First-principles data

Crystal  Space group  System  measured  Functional  Remark  Calculated largest E$_{g}$ near the Fermi energy [eV]  Calculated gap between the highest occupied and lowest unoccupied levels [eV]
tetragonal lanthanum vanadate  I4$_{1}$/amd  Ru$_{V}$ defect, substitution level 1/6  undoped LaVO4 (monoclinic monazite, P21/c): band gap 3.5 eV (powder)  MS-B86bl  -  1.452  0.413
Zn2STe  R3m  neutral Te vacancy (site 2 of 2), 32-atom cell  undoped ZnS0.5Te0.5 (alloy): band gap 2.36 eV  r²SCAN  -  0.544  0.544
cubic rubidium nickel fluoride  -  Fe$_{Ni}$ defect, substitution level 1/6  -  r2SCAN+rVV10  doubtful: the run may have ended in a false, metastable or unconverged electronic or spin state  2.880  0.000
Cd$_{7}$ZnSe$_{5}$Te$_{3}$  P3m1  -  -  HSE06  -  0.931  0.931